DFT results

SevenNet-l3i5 (machine-learned potential) predicts that In$_7$NP$_6$ in R3m has a lowest Γ-point phonon frequency excluding acoustic modes (imaginary reported as negative) of 32.83 1/cm.

r2SCAN0+SOC gives HfTiN$_2$Br$_2$ in P2/m a computed energy band gap of 2.63 eV.

DFT (r2SCAN) predicts that LaZrSi3 in P63/mmc (on the lattice of LaTaSi3) has a DOS near E$_F$ (about ±0.2 eV) of 0.226 states/eV per atom.

HSE06+D3(BJ) gives the sodium cadmium iodide NaCdI$_3$ in C2/m a computed smallest direct gap of 3.275 eV.

DFT (r2SCAN) predicts that the gallium aluminum nitride Ga$_4$Al$_3$N$_7$ in R3m has a formation enthalpy of -1.05 eV per atom.

TM gives the magnesium iron oxide MgFe$_2$O$_3$ in Immm (remark: doubtful: it includes the strain energy of another functional's geometry) a formation enthalpy of -1.61 eV per atom.

hybrid DFT (HSE06) predicts that the strontium iridium silicide SrIr$_2$Si$_2$ in I4/mmm has a formation enthalpy of -0.99 eV per atom.

hybrid DFT (HSE06) gives delafossite copper indium oxide in R$\bar{3}$m (under +2.4% shear between [0001] and [1$\bar{1}$00]) a computed energy band gap of 1.70 eV.

DFT (LDA) gives B1 burnt lime (uniaxial [110] strain of -1.6%) a lowest Γ-point phonon frequency excluding acoustic modes (imaginary reported as negative) of 280.9 1/cm, a one-third of the trace of the high-frequency dielectric tensor of 3.887 and a direction-averaged n(0) of 1.972. Measurements on unstrained CaO (Fm-3m) find a refractive index of 1.837 (at 600 nm). Measurements on unstrained CaO (rocksalt, Fm-3m) find an electronic permittivity of 3.33.

DFT (r2SCAN) predicts that the potassium lanthanum titanium oxide KLaTi$_2$O$_6$ in Imm2 has a formation enthalpy of -3.31 eV per atom.

optB88-vdW gives TiPt$_2$S$_3$Se$_3$ in P3m1 ((0001) biaxial strain, ε = -1.5%) a cell volume per atom of 21.1 Å³/atom.

rev-vdW-DF2 predicts that BaCaP$_2$As$_2$ in P$\bar{1}$ has a DOS near E$_F$ (about ±0.4 eV) of 0.208 states/eV per atom.

r2SCAN-L predicts that Au$_3$Al intermetallic in P$\bar{6}$m2 has a DOS near E$_F$ (about ±0.2 eV) of 0.244 states/eV per atom and an avg. Fermi velocity v$_F$ of 8.074 10⁵ m/s.

PET-MAD-S 1.6 (machine-learned potential) gives V4ZnCuC2 in P-6m2 (remark: without LO-TO splitting) a maximum zone-center phonon frequency (no LO-TO splitting) of 727 1/cm.

DFT (r2SCAN) gives CdZnGe$_2$Bi$_4$ in I$\bar{4}$ (remark: without LO-TO splitting) a maximum zone-center phonon frequency (no LO-TO splitting) of 187 1/cm.

rev-vdW-DF2 gives Sn2ZrSe5Te in Cm a DOS near E$_F$ (about ±0.4 eV) of 0.321 states/eV per atom.

HISS predicts that the barium scandium hafnium oxide Ba$_2$ScHfO$_6$ in Fm$\bar{3}$m has a computed energy band gap of 0.00 eV.

PET-MAD-S 1.6 (machine-learned potential) gives the sodium strontium aluminum hydride NaSrAlH$_6$ in F$\bar{4}$3m a polycrystalline longitudinal sound velocity of 5.333 km/s, a polycrystalline shear wave velocity of 3.405 km/s and a Debye temperature from elastic constants of 496.4 K.

PET-OMat-S (machine-learned potential) gives Zn5SSe3Te in Imm2 an isotropic shear modulus μ (Hill approximation) of 26.56 GPa, a Hill Young's modulus E$_H$ of 68.56 GPa, a polycrystalline Poisson's ratio ν (Hill average) of 0.291, a polycrystalline longitudinal sound velocity of 4.243 km/s, a polycrystalline shear wave velocity of 2.305 km/s and a Debye temperature from elastic constants of 265.3 K.

HLE17 predicts that Y$_2$O$_2$BrI in P4mm has a CBM effective mass of 1.86 m_0.

hybrid DFT (HSE06) predicts that BaMn2Sn2 in I4/mmm (+2.25% shear strain between [100] and [001]) has a magnetic moment per atom of 0.00 Bohr magnetons per atom.

HSE06+D3 gives the calcium manganese oxide CaMn$_2$O$_8$ in P$\bar{3}$m1 (remark: doubtful: it relaxed to a cell whose proportions differ from the given one's by over 8%) a computed energy band gap of 3.12 eV.

hybrid DFT (HSE06) predicts that Ga4PAsSb2 in Pmm2 (+1.5% uniaxial strain along [010]) has a cell volume per atom of 25.3 Å³/atom.

PET-MAD-S 1.6 (machine-learned potential) predicts that AgHg$_2$Ga intermetallic in R3m has a formation enthalpy of 0.11 eV per atom.